r2SCAN+U run on cesium manganese oxide (CsMn2O4) [I-4, tetragonal] finished: volume = 20.6 Å³ per atom
HSEsol run on barium yttrium copper selenide (BaYCuSe3) [P21/m, monoclinic] finished: volume = 26.3 Å³ per atom
r2SCAN+U run on strontium lanthanum chromium oxide (SrLaCr2O6) [P1, triclinic] finished: energy of formation = -2.92 eV per atom
HSE06 run on TlCoF6 [P-1] finished: calculated least direct gap = 3.74 eV, density = 5.32 g/cm³
HSE06 run on SrCa5Pb3 [Imm2] finished: calculated least direct gap = 1.06 eV
r2SCAN+rVV10 run on Cs2AuInBr6 [I4/mmm] finished: energy of formation = -1.25 eV per atom
r2SCAN run on SnGe8Si [Cm, monoclinic] finished: volume = 23.6 Å³ per atom
r2SCAN run on Sr3Ga2O5Cl2 [I4/mmm, tetragonal] finished: volume = 15.3 Å³ per atom [lab value: Sr3Ga2O5Cl2 (P21): volume 18.25 Å³/atom (diffraction)]
r2SCAN+rVV10 run on AsF [P21/m] finished: bulk modulus = 24 GPa
r2SCAN run on copper manganese oxide (CuMn2O4) [Imma, orthorhombic] finished: calculated least direct gap = 0.81 eV
r2SCAN run on laffittite (AgHgAsS3) finished: calculated band gap = 1.50 eV [lab value: optical gap 1.9 eV (at an unstated temperature)]
r2SCANh run on calcium hafnium oxide (CaHfO3) [Cmcm, orthorhombic] finished: net moment = 0.00 μB per atom
r2SCAN+U run on TiOF [Pmn21, orthorhombic] (remark: the magnetic order is undecided) finished: largest atomic moment = 0.68 μB, magnetisation = 0.33 T, lead of parallel spins over the best other order = 0.0 meV per magnetic atom
r2SCAN+rVV10 run on Sr2CdBeTe4 [I-42m] finished: calculated band gap = 1.60 eV
r2SCAN run on NiAsP [Cc, monoclinic] finished: calculated least direct gap = 0.72 eV
PBE run on Na3MoO3F3 [R3, rhombohedral] finished: energy of formation = -2.44 eV per atom
r2SCAN run on C15b HfNi5 finished: density = 10.82 g/cm³, energy above competing phases = 17 meV/atom, cohesive energy = 5.25 eV/atom, states at Fermi level = 0.71 per eV per atom
HSE06 run on CuTaO2I2 [Cmcm, orthorhombic] finished: calculated least direct gap = 0.70 eV
r2SCAN+rVV10 run on K2CuO2 [Immm] finished: energy of formation = -1.19 eV per atom
HSE06 run on strontium platinum hydride (Sr2PtH5) [Cmmm, orthorhombic] finished: calculated least direct gap = 2.09 eV
r2SCAN+U run on sodium iron oxide (Na2FeO3) [Fddd, orthorhombic] finished: net moment = 0.00 μB per atom
r2SCAN run on Sc-Mg-Rh-Cd compound Sc5Mg3Rh2Cd2 [F-43m, cubic] finished: energy of formation = -0.48 eV per atom
r2SCAN run on Mn-Pd-Zn compound MnPd2Zn [I4/mmm, tetragonal] finished: largest atomic moment = 4.10 μB, magnetisation = 0.00 T, size of the spin polarisation at Fermi level = 0.0 %, lead of parallel spins over the best other order = -66 meV per magnetic atom
r2SCAN+rVV10 run on rubidium manganese oxide (RbMn3O6) [C2/c, monoclinic] finished: volume = 14.3 Å³ per atom
r2SCAN+rVV10 run on La2BrCl2 [C2/m, monoclinic] finished: volume = 31.4 Å³ per atom
PBE run on Si3H2 [Pmna, orthorhombic] finished: volume = 18.7 Å³ per atom
HSE06 run on zinc indium aluminum selenide (ZnInAlSe4) [I-4, tetragonal] finished: net moment = 0.00 μB per atom
r2SCAN run on lithium silver chloride (LiAgCl2) [P63mc, hexagonal] finished: calculated least direct gap = 3.44 eV
r2SCAN run on La-Cu-Zn compound La2Cu6Zn11 [R-3m, rhombohedral] finished: energy of formation = -0.23 eV per atom
HSE06 run on yttrium bismuth aluminum oxide (Y2BiAlO6) [Cmc21, orthorhombic] finished: calculated band gap = 4.53 eV
BEEF-vdW run on beryllium arsenide (Be3As2) [I-42d, tetragonal] finished: density = 3.93 g/cm³
HSE06 run on strontium copper thorium selenide (Sr2Cu2ThSe5) [C2/m, monoclinic] finished: calculated band gap = 1.33 eV